DFT results

- InF3 [R-3c], temperature: 300: Boltzmann equation in PET-OMat, on a structure that the potential relaxed and DFT didn't average lattice thermal conductivity at room temperature from the Boltzmann transport equation with a machine-learned potential 3.69 W/(m·K), phonon thermal conductivity in the direction of highest conductivity at room temperature from Boltzmann transport calculations with an ML potential 4.94 W/(m·K), κL along the lowest-κ direction at room temperature (MLIP, BTE) 3.06 W/(m·K), κL anisotropy (max/min) at room temperature from the phonon BTE with an ML potential 1.61, mean phonon thermal conductivity κph at room temperature for isotopically pure material (Boltzmann transport, machine-learned force field) 3.69 W/(m·K), mean ratio of phonon linewidth to phonon frequency at room temperature from the Boltzmann equation with MLIP force constants 4.67 %
- Sc₂ZrO₅ [Cmc2₁, no. 36], temperature: 300: Boltzmann equation in PET-MAD, on a structure that the potential relaxed and DFT didn't average lattice thermal conductivity at room temperature from the Boltzmann transport equation with a machine-learned potential 10.25 W/(m·K), phonon thermal conductivity in the direction of highest conductivity at room temperature from Boltzmann transport calculations with an ML potential 12.34 W/(m·K), κL along the lowest-κ direction at room temperature (MLIP, BTE) 8.29 W/(m·K), κL anisotropy (max/min) at room temperature from the phonon BTE with an ML potential 1.49, mean phonon thermal conductivity κph at room temperature for isotopically pure material (Boltzmann transport, machine-learned force field) 10.30 W/(m·K), mean ratio of phonon linewidth to phonon frequency at room temperature from the Boltzmann equation with MLIP force constants 1.94 %
- CdIn₂Se₄ [I4̄2m, no. 121], temperature: 300: Boltzmann equation in PET-MAD, on a structure that the potential relaxed and DFT didn't average lattice thermal conductivity at room temperature from the Boltzmann transport equation with a machine-learned potential 4.20 W/(m·K), phonon thermal conductivity in the direction of highest conductivity at room temperature from Boltzmann transport calculations with an ML potential 4.50 W/(m·K), κL along the lowest-κ direction at room temperature (MLIP, BTE) 3.59 W/(m·K), κL anisotropy (max/min) at room temperature from the phonon BTE with an ML potential 1.25, mean phonon thermal conductivity κph at room temperature for isotopically pure material (Boltzmann transport, machine-learned force field) 4.27 W/(m·K), mean ratio of phonon linewidth to phonon frequency at room temperature from the Boltzmann equation with MLIP force constants 1.09 %
- Ca₂V₃O₈ [C2/m, no. 12], temperature: 300: Boltzmann equation in PET-OMat, on a structure that the potential relaxed and DFT didn't (remark: without scattering by spins) average lattice thermal conductivity at room temperature from the Boltzmann transport equation with a machine-learned potential 5.68 W/(m·K), phonon thermal conductivity in the direction of highest conductivity at room temperature from Boltzmann transport calculations with an ML potential 6.77 W/(m·K), κL along the lowest-κ direction at room temperature (MLIP, BTE) 4.72 W/(m·K), κL anisotropy (max/min) at room temperature from the phonon BTE with an ML potential 1.43, mean phonon thermal conductivity κph at room temperature for isotopically pure material (Boltzmann transport, machine-learned force field) 5.69 W/(m·K), κL along a at room temperature (MLIP, BTE) 4.94 W/(m·K)
- K₂Ni₃Ge₅O₁₄ [P1̄, no. 2], temperature: 300: Boltzmann equation in PET-OMat, on a structure that the potential relaxed and DFT didn't average lattice thermal conductivity at room temperature from the Boltzmann transport equation with a machine-learned potential 1.39 W/(m·K), phonon thermal conductivity in the direction of highest conductivity at room temperature from Boltzmann transport calculations with an ML potential 1.71 W/(m·K), κL along the lowest-κ direction at room temperature (MLIP, BTE) 0.98 W/(m·K), κL anisotropy (max/min) at room temperature from the phonon BTE with an ML potential 1.75, mean phonon thermal conductivity κph at room temperature for isotopically pure material (Boltzmann transport, machine-learned force field) 1.39 W/(m·K), mean ratio of phonon linewidth to phonon frequency at room temperature from the Boltzmann equation with MLIP force constants 4.67 %
- AgZnInSe₃ [Cm, no. 8], temperature: 300: Boltzmann equation in PET-MAD, on a structure that the potential relaxed and DFT didn't average lattice thermal conductivity at room temperature from the Boltzmann transport equation with a machine-learned potential 1.71 W/(m·K), phonon thermal conductivity in the direction of highest conductivity at room temperature from Boltzmann transport calculations with an ML potential 1.84 W/(m·K), κL along the lowest-κ direction at room temperature (MLIP, BTE) 1.59 W/(m·K), κL anisotropy (max/min) at room temperature from the phonon BTE with an ML potential 1.16, mean phonon thermal conductivity κph at room temperature for isotopically pure material (Boltzmann transport, machine-learned force field) 1.72 W/(m·K), mean ratio of phonon linewidth to phonon frequency at room temperature from the Boltzmann equation with MLIP force constants 4.35 %
- Sc4Ga2O [Fd-3m], temperature: 300: Boltzmann equation in PET-OMat, on a structure that the potential relaxed and DFT didn't (remark: without scattering by electrons or spins; metallic, and in good metals electrons carry most of the heat; the lattice part leaves out scattering by electrons, so may be too high) average lattice thermal conductivity at room temperature from the Boltzmann transport equation with a machine-learned potential 1.44 W/(m·K), phonon thermal conductivity in the direction of highest conductivity at room temperature from Boltzmann transport calculations with an ML potential 1.44 W/(m·K), κL along the lowest-κ direction at room temperature (MLIP, BTE) 1.44 W/(m·K), κL anisotropy (max/min) at room temperature from the phonon BTE with an ML potential 1.00, mean phonon thermal conductivity κph at room temperature for isotopically pure material (Boltzmann transport, machine-learned force field) 1.44 W/(m·K), κL along a at room temperature (MLIP, BTE) 1.44 W/(m·K)
- Cs2GeTe4 [P21/c], temperature: 300: Boltzmann equation in PET-MAD, on a structure that the potential relaxed and DFT didn't average lattice thermal conductivity at room temperature from the Boltzmann transport equation with a machine-learned potential 0.216 W/(m·K), phonon thermal conductivity in the direction of highest conductivity at room temperature from Boltzmann transport calculations with an ML potential 0.24 W/(m·K), κL along the lowest-κ direction at room temperature (MLIP, BTE) 0.19 W/(m·K), κL anisotropy (max/min) at room temperature from the phonon BTE with an ML potential 1.21, mean phonon thermal conductivity κph at room temperature for isotopically pure material (Boltzmann transport, machine-learned force field) 0.22 W/(m·K), mean ratio of phonon linewidth to phonon frequency at room temperature from the Boltzmann equation with MLIP force constants 5.57 %
- GaSe [P63/mmc], temperature: 300: Boltzmann equation in PET-MAD, on a structure that the potential relaxed and DFT didn't average lattice thermal conductivity at room temperature from the Boltzmann transport equation with a machine-learned potential 21.61 W/(m·K), phonon thermal conductivity in the direction of highest conductivity at room temperature from Boltzmann transport calculations with an ML potential 31.55 W/(m·K), κL along the lowest-κ direction at room temperature (MLIP, BTE) 1.75 W/(m·K), κL anisotropy (max/min) at room temperature from the phonon BTE with an ML potential 18.06, mean phonon thermal conductivity κph at room temperature for isotopically pure material (Boltzmann transport, machine-learned force field) 22.82 W/(m·K), mean ratio of phonon linewidth to phonon frequency at room temperature from the Boltzmann equation with MLIP force constants 0.70 %; vs measured: GaSe (P-6m2): thermal conductivity = 2 W/(m K) (single crystal, along c, 300 K, read from curves of Guseinov & Rasulov 1966)
- V₂Si₂O₇ [P1̄, no. 2], temperature: 300: Boltzmann equation in PET-OMat, on a structure that the potential relaxed and DFT didn't (remark: without scattering by spins) average lattice thermal conductivity at room temperature from the Boltzmann transport equation with a machine-learned potential 8.03 W/(m·K), phonon thermal conductivity in the direction of highest conductivity at room temperature from Boltzmann transport calculations with an ML potential 9.47 W/(m·K), κL along the lowest-κ direction at room temperature (MLIP, BTE) 7.16 W/(m·K), κL anisotropy (max/min) at room temperature from the phonon BTE with an ML potential 1.32, mean phonon thermal conductivity κph at room temperature for isotopically pure material (Boltzmann transport, machine-learned force field) 8.04 W/(m·K), κL along a at room temperature (MLIP, BTE) 7.64 W/(m·K)
- CrP2O7 [P21], temperature: 300: Boltzmann equation in PET-OMat, on a structure that the potential relaxed and DFT didn't (remark: without scattering by spins) average lattice thermal conductivity at room temperature from the Boltzmann transport equation with a machine-learned potential 3.16 W/(m·K), phonon thermal conductivity in the direction of highest conductivity at room temperature from Boltzmann transport calculations with an ML potential 4.99 W/(m·K), κL along the lowest-κ direction at room temperature (MLIP, BTE) 2.22 W/(m·K), κL anisotropy (max/min) at room temperature from the phonon BTE with an ML potential 2.25, mean phonon thermal conductivity κph at room temperature for isotopically pure material (Boltzmann transport, machine-learned force field) 3.17 W/(m·K), κL along a at room temperature (MLIP, BTE) 4.89 W/(m·K)
- MgO [Fm3̄m, no. 225], temperature: 300: Boltzmann equation in PET-MAD, on a structure that the potential relaxed and DFT didn't average lattice thermal conductivity at room temperature from the Boltzmann transport equation with a machine-learned potential 53.96 W/(m·K), phonon thermal conductivity in the direction of highest conductivity at room temperature from Boltzmann transport calculations with an ML potential 53.96 W/(m·K), κL along the lowest-κ direction at room temperature (MLIP, BTE) 53.96 W/(m·K), κL anisotropy (max/min) at room temperature from the phonon BTE with an ML potential 1.00, mean phonon thermal conductivity κph at room temperature for isotopically pure material (Boltzmann transport, machine-learned force field) 62.68 W/(m·K), mean ratio of phonon linewidth to phonon frequency at room temperature from the Boltzmann equation with MLIP force constants 0.72 %; vs measured: thermal conductivity = 36 W/(m K) (filler material)
- Si₃N₄ [P6₃/m, no. 176], temperature: 300, grain: 20: Boltzmann equation in PET-MAD, on a structure that the potential relaxed and DFT didn't average lattice thermal conductivity at room temperature from the Boltzmann transport equation with a machine-learned potential 165.04 W/(m·K), phonon thermal conductivity in the direction of highest conductivity at room temperature from Boltzmann transport calculations with an ML potential 273.37 W/(m·K), κL along the lowest-κ direction at room temperature (MLIP, BTE) 110.88 W/(m·K), κL anisotropy (max/min) at room temperature from the phonon BTE with an ML potential 2.47, mean phonon thermal conductivity κph at room temperature for isotopically pure material (Boltzmann transport, machine-learned force field) 173.33 W/(m·K), mean ratio of phonon linewidth to phonon frequency at room temperature from the Boltzmann equation with MLIP force constants 0.20 %; vs measured: Si3N4 (phase not stated): thermal conductivity = 19 W/(m K) (293 K, crystalline)
- MgSiN₂ [Pna2₁, no. 33], temperature: 300: Boltzmann equation in PET-MAD, on a structure that the potential relaxed and DFT didn't average lattice thermal conductivity at room temperature from the Boltzmann transport equation with a machine-learned potential 48.48 W/(m·K), phonon thermal conductivity in the direction of highest conductivity at room temperature from Boltzmann transport calculations with an ML potential 49.54 W/(m·K), κL along the lowest-κ direction at room temperature (MLIP, BTE) 46.40 W/(m·K), κL anisotropy (max/min) at room temperature from the phonon BTE with an ML potential 1.07, mean phonon thermal conductivity κph at room temperature for isotopically pure material (Boltzmann transport, machine-learned force field) 50.53 W/(m·K), mean ratio of phonon linewidth to phonon frequency at room temperature from the Boltzmann equation with MLIP force constants 0.47 %
- CaAl₂O₄ [P2₁/m, no. 11], temperature: 300: Boltzmann equation in PET-MAD, on a structure that the potential relaxed and DFT didn't average lattice thermal conductivity at room temperature from the Boltzmann transport equation with a machine-learned potential 14.01 W/(m·K), phonon thermal conductivity in the direction of highest conductivity at room temperature from Boltzmann transport calculations with an ML potential 19.06 W/(m·K), κL along the lowest-κ direction at room temperature (MLIP, BTE) 9.26 W/(m·K), κL anisotropy (max/min) at room temperature from the phonon BTE with an ML potential 2.06, mean phonon thermal conductivity κph at room temperature for isotopically pure material (Boltzmann transport, machine-learned force field) 14.12 W/(m·K), mean ratio of phonon linewidth to phonon frequency at room temperature from the Boltzmann equation with MLIP force constants 1.22 %
- Sc₃AlO₆ [R3̄, no. 148], temperature: 300: Boltzmann equation in PET-MAD, on a structure that the potential relaxed and DFT didn't average lattice thermal conductivity at room temperature from the Boltzmann transport equation with a machine-learned potential 16.02 W/(m·K), phonon thermal conductivity in the direction of highest conductivity at room temperature from Boltzmann transport calculations with an ML potential 16.65 W/(m·K), κL along the lowest-κ direction at room temperature (MLIP, BTE) 14.77 W/(m·K), κL anisotropy (max/min) at room temperature from the phonon BTE with an ML potential 1.13, mean phonon thermal conductivity κph at room temperature for isotopically pure material (Boltzmann transport, machine-learned force field) 16.03 W/(m·K), mean ratio of phonon linewidth to phonon frequency at room temperature from the Boltzmann equation with MLIP force constants 1.17 %